Simulation summary

Task: estimate the DFT (LDA) result for YInCu2O2Se2 (space group P4mm).
Answer: calculated band gap 0.00 eV

Q: What does DFT-HSE06 give for MnOs4Co2Pd (space group I4/mmm) (remark: doubtful: the cell isn't fully relaxed)?
A: The density of states within about 0.2 eV of the Fermi level is 0.573 states/eV per atom, the spin polarisation near the Fermi level is 17.10 % and the largest spin moment on one atom is 3.849 μB.

Task: estimate the rev-vdW-DF2 result for Sc2Si4O11 (space group P-1) (at 6 GPa).
Answer: calculated smallest direct gap 4.069 eV

Task: estimate the DFT-PBEsol result for UCoAl4 (space group P-62m).
Answer: density of states within about 0.4 eV of the Fermi level 1.158 states/eV per atom, spin polarisation near the Fermi level 44.92 % and largest spin moment on one atom 1.383 μB

Q: What does PET-OMat-S (machine-learned potential) give for AlV3C2N2 (space group P-6m2) (remark: without LO-TO splitting)?
A: The highest zone-center phonon is 724 cm⁻¹.

In the lab, Mo3Pt (Pm-3n) shows a volume of 15.50 Å³/atom (diffraction).
Q: What does EAM (force field) give for A15 Mo3Pt?
A: The volume is 16.0 Å³ per atom.

Q: What does r2SCAN+SOC give for NbAl2 (space group P6_422)?
A: The density of states within about 0.2 eV of the Fermi level is 0.706 states/eV per atom.

Q: What does DFT (LDA) give for an atomically thin sheet of BiOBr (remark: doubtful: it includes the strain energy of another functional's geometry)?
A: The formation energy is -1.40 eV per atom.